Simulation summary

Calculations on monoclinic Ga<sub>11</sub>Si<sub>36</sub>BC<sub>36</sub>N<sub>12</sub> in Cm with HSE06 yield a computed bandgap energy of 3.6 eV.
Calculations on In2SnSe4 in C2/m with HSE06 with spin-orbit coupling yield a computed bandgap energy of 0.1 eV.
Calculations on ReGaGe in I4mm with r2SCAN (remark: without spin-orbit coupling) yield a computed bandgap energy of 0.1 eV.
With HSE06, we obtain for cubic SrSnO<sub>3</sub> in Pm-3m a computed bandgap energy of 3.3 eV. Experiment gives SrSnO3 (Pnma) a band gap of 4.16 eV.
Calculations on orthorhombic Ti<sub>3</sub>GeO<sub>8</sub> in C222 with HSE06 yield a computed bandgap energy of 4.0 eV.
With HSE06, we obtain for NaAlTe2 in I4/mcm a computed bandgap energy of 2.1 eV.
Calculations on C40 CrSi<sub>2</sub> (start: r²SCAN) with GW (G0W0 from r2SCAN) yield a computed bandgap energy of 0.5 eV. As measured, it has a band gap of 0.35 eV.
With r2SCAN0, we obtain for Sr26PbO27 in Fm-3m a computed bandgap energy of 4.8 eV.
Calculations on tetragonal Nb<sub>8</sub>FeRh<sub>23</sub> in P4/mmm with r2SCAN yield a computed bandgap energy of 0.0 eV.
Calculations on orthorhombic Nb<sub>2</sub>BC in Cmcm with r2SCAN+rVV10 yield a computed bandgap energy of 0.0 eV.
With r2SCAN, we obtain for cubic V<sub>3</sub>Ga in Fm-3m (no spin) a computed bandgap energy of 0.0 eV. When V3Ga (Pm-3n) is measured, the band gap is 0 eV (a metal, no gap).
With r2SCAN, we obtain for rhombohedral Co<sub>24</sub>CS<sub>32</sub> in R-3m (no spin) a computed bandgap energy of 0.0 eV.
Calculations on rhombohedral Sb<sub>10</sub>Se<sub>3</sub> in R-3m with r2SCAN+D4 yield a computed bandgap energy of 0.0 eV.
With r2SCAN, we obtain for cubic La<sub>3</sub>SbI<sub>3</sub> in I4<sub>1</sub>32 a computed bandgap energy of 0.0 eV.
Calculations on 1T-HfS<sub>2</sub> with HSE06 yield a computed bandgap energy of 1.9 eV. When HfS2 (P-3m1) is measured, the band gap is 1.9 eV.
Calculations on AgZnB4C16N16 in C2/m with HSE06 yield a computed bandgap energy of 3.0 eV.
Calculations on orthorhombic Ca<sub>3</sub>PbTe<sub>4</sub> in Cmmm with HSE06 yield a computed bandgap energy of 2.7 eV.
With HSE06, we obtain for rhombohedral ZrMoN<sub>2</sub> in R-3m a computed bandgap energy of 0.0 eV.
Calculations on trigonal ZnMnB<sub>4</sub>C<sub>16</sub>N<sub>16</sub> in P-3m1 with HSE06 yield a computed bandgap energy of 4.6 eV.
With HSE06 with spin-orbit coupling, we obtain for rhombohedral Bi<sub>10</sub>Se<sub>3</sub> in R-3m a computed bandgap energy of 0.0 eV.
With an optimally tuned hybrid with spin-orbit coupling, we obtain for BaCu2GeSe4 in P3121 a computed bandgap energy of 1.9 eV. In the lab, it shows a band gap of 1.88 eV (powder).
With HSE06, we obtain for orthorhombic Li<sub>2</sub>GeS<sub>3</sub> in Cmc2<sub>1</sub> a computed bandgap energy of 3.4 eV.
With HSE06, we obtain for triclinic Y<sub>4</sub>PtO<sub>4</sub>(PO<sub>4</sub>)<sub>3</sub> in P1 a computed bandgap energy of 2.1 eV.
Calculations on monoclinic Sr<sub>6</sub>Pb<sub>2</sub>O in P2<sub>1</sub>/c with HSE06 yield a computed bandgap energy of 0.5 eV.